Simulation summary

crystal & space group & case & functional & remark & compression modulus [GPa] & experiment \\
\hline
delta-niobium nitride & - & - & DFT (PBEsol) & - & 336 & bulk modulus 292 GPa (single crystal, from measured single-crystal elastic constants) \\
HfZrCo$_{6}$B & P4mm & - & SevenNet-0 (machine-learned potential) & doubtful: it relaxed to a cell whose proportions differ from the given one's by over 8% & 184 & - \\
Mn2Co2PdNi3 & Pmm2 & - & PET-OMat-S (machine-learned potential) & - & 159 & - \\
antimony telluride & R$\bar{3}$m & - & PET-MAD-S 1.6+D3(BJ) (machine-learned potential) & - & 29 & bulk modulus 44.8 GPa (single crystal) \\
W$_{3}$Co$_{3}$SnGeSi$_{2}$ & Pm & - & PET-OMat-S (machine-learned potential) & - & 184 & - \\
ScPd$_{3}$ & Pm$\bar{3}$m & cell parameters taken from LaPd$_{3}$ & PET-OMat-S (machine-learned potential) & - & 59 & - \\
V$_{2}$WRe & Fm$\bar{3}$m & - & DFT (PBEsol) & - & 287 & - \\
TiWNi$_{3}$Al$_{3}$ & R3m & - & SevenNet-l3i5 (machine-learned potential) & - & 171 & - \\